Crystal & Symmetry & experimental value & Functional & Volume [Å³/atom] \\
\hline
TlUCl6 & C2/m & - & r2SCAN+U & 31.7 \\
cubic RaAt$_2$ & Fm$\bar{3}$m, #225 & - & r2SCAN+rVV10 & 53.5 \\
BaLa2Te4 & Cmcm & - & r2SCAN+rVV10 & 39.3 \\
tetragonal YSc$_3$Ir$_4$ & P4/mmm, #123 & - & r²SCAN & 17.4 \\
monoclinic C$_{10}$H$_{10}$CdCl$_4$N$_2$ & C2/c, #15 & volume = 11.73 Å³/atom (173 K, diffraction) & r2SCAN+rVV10 & 11.5 \\
tetragonal Ca$_2$Sc$_2$Bi$_2$P & I4/mmm, #139 & - & r2SCAN+rVV10 & 27.9 \\
orthorhombic EuBiSb & Cmcm, #63 & - & r2SCAN+rVV10 & 29.9 \\
hexagonal Ba$_4$Au$_9$In$_{13}$ & P$\bar{6}$m2, #187 & - & r²SCAN & 25.2 \\
tetragonal Zr$_2$TaPd$_9$ & P4/mmm, #123 & - & r²SCAN & 15.8 \\
tetragonal PuCu$_2$Si$_2$ & I4/mmm, #139 & - & r²SCAN & 15.8 \\
tetragonal TbPdSb$_2$ & P4/nmm, #129 & - & r²SCAN & 23.5 \\
Pt4GaSi3 & Pm & - & r²SCAN & 15.2 \\